Computed values

[PBEsol+SOC] Ir1 Mn1 Pt1 Ti1 (Pmmm): net spin moment = 0.61 Bohr magnetons per atom
[HSE06] CdZn2HgS4 (I-4): cell volume per atom = 22.6 Å^3/atom
[HSE06] Be1 Mg3 S2 Te2 (R3m): computed lowest direct band-gap energy E_dir = 2.352 eV
[SevenNet-0 (machine-learned potential)] Cu1 O1 Sc1 Se1 (R-3m): elastic tensor component C44 = 51.46 GPa, VRH Poisson's ratio = 0.343, polycrystalline P-wave velocity = 5.446 km s⁻¹, transverse wave speed cT in a polycrystalline solid = 2.663 km s⁻¹, ΘD (elastic) = 359.2 K
[mBEEF] Fe3 V1 (I4/mmm) (remark: doubtful): net spin moment = 1.45 Bohr magnetons per atom
[r2SCAN] Ca2 Cu1 P2 Pd1 (P-6m2), +2% (0001) biaxial strain: density of states N(E) averaged over approximately EF ± 0.2 eV = 0.275 states/eV per atom, strain energy per atom = 10.90 meV/atom, mean in-plane normal stress in the tension-positive convention = 4.475 GPa
[rMS-RPBEl] Dy1 Li3 (Fm-3m) (remark: doubtful: the run may have ended in a false, metastable or unconverged electronic or spin state): density of states N(E) averaged over approximately EF ± 0.2 eV = 2.904 states/eV per atom, mean Fermi speed = 1.635 10⁵ m/s, spin polarisation near the Fermi level = -62.42 %, maximum spin magnetic moment on a single atom = 4.475 μ_B
[r2SCAN] P2 Sc1 Ti3 (I4mm): density of states N(E) averaged over approximately EF ± 0.2 eV = 0.745 states/eV per atom, arithmetic mean of the Voigt and Reuss shear moduli = 84.04 GPa, E_VRH = 209.4 GPa, elastic tensor component C11 = 207.7 GPa, elastic tensor component C12 = 109.1 GPa, elastic tensor component C13 = 78.74 GPa
[PBEsol] cesium manganese tribromide (Pm-3m), cell parameters taken from CsMnCl3: hole eff. mass (directional harmonic avg.) = 0.582 m_0, maximum spin magnetic moment on a single atom = 3.980 μ_B; vs experimental value: unstrained CsMnBr3 (P63/mmc): ordered moment 3.3 μB (for Mn, neutron diffraction)
[r2SCAN] B1 Cd1 Li1 N2 (I-4m2), cell parameters taken from LiMgBN2: CBM effective mass = 0.47 m_0
[PBEsol] ZnIn2SnN4 (Pm) (remark: without LO-TO splitting): highest phonon wavenumber at q = 0 (without LO–TO splitting) = 609 cm-1
[r2SCAN] Co1 In2 O6 Pb1 (R3): E_form = -1.45 eV/atom
[PBEsol] zinc metasilicate ilmenite, uniaxial strain ∥ [0001]: +2.4%: CBM effective mass = 0.33 m_0
[PBEsol+DMFT] As2 Cr3 O2 Pb2 (I-4m2), -3% (001) biaxial strain: largest long-lived d-shell local moment in the paramagnetic state = 3.700 μ_B, largest instantaneous d-electron local moment = 3.800 μ_B
[WC] C5 Si3 Ta1 Ti1 (P3m1): density of states N(E) averaged over approximately EF ± 0.2 eV = 0.305 states/eV per atom
[HSE06] Cu2CdGeTe4 (I-42m), -1% uniaxial strain along [001]: computed band gap = 0.68 eV